{"compound": "BaSrTiZrO6", "space_group": "#216", "system": "biaxial ε_∥ = -2.4%, (001) plane", "method": "PBE", "volume [Å³/atom]": 13.4}
{"compound": "manganese monoarsenide", "space_group": "#62", "method": "SevenNet-l3i5 (machine-learned potential)", "volume [Å³/atom]": 14.4}
{"compound": "Ge3As4", "space_group": "#176", "method": "SevenNet-0 (machine-learned potential)", "volume [Å³/atom]": 26.3}
{"compound": "hafnium titanium tin sulfide Hf2TiSnS8", "space_group": "#8", "system": "biaxial ε_∥ = +3%, (100) plane", "method": "MACE-MPA-0+D3(BJ) (machine-learned potential)", "volume [Å³/atom]": 21.8}
{"compound": "alpha-quartz GeO2", "space_group": "P3221", "system": "at 3 GPa", "method": "PET-OMat-S (machine-learned potential)", "volume [Å³/atom]": 13.4, "experiment": "GeO2 (P3221) at ambient pressure: volume 13.53 Å³/atom (diffraction)"}
{"compound": "hafnium(III) chloride", "space_group": "#193", "method": "PBE+D3(BJ)", "volume [Å³/atom]": 25.6}
{"compound": "rock-salt hafnium(III) nitride", "method": "LDA", "volume [Å³/atom]": 11.1, "experiment": "volume 11.53 Å³/atom (diffraction)"}
{"compound": "Sr2AlTaO6", "space_group": "P4/mmm", "system": "-0.5% uniaxial strain along [100]", "method": "PBEsol", "volume [Å³/atom]": 11.9}
{"compound": "sodium cadmium antimonide NaCdSb", "space_group": "#62", "system": "biaxial ε_∥ = -0.8%, (001) plane", "method": "MACE-MPA-0 (machine-learned potential)", "volume [Å³/atom]": 27.2}
{"compound": "cobalt monogermanide", "space_group": "#221", "method": "PBEsol", "volume [Å³/atom]": 12.0}
{"compound": "WRu2Al", "space_group": "Fm-3m", "method": "MACE-MPA-0 (machine-learned potential)", "volume [Å³/atom]": 14.2}
{"compound": "Ge4Si5C3", "space_group": "#156", "system": "at p = 4 GPa", "method": "PBE+D3(BJ)", "volume [Å³/atom]": 16.2}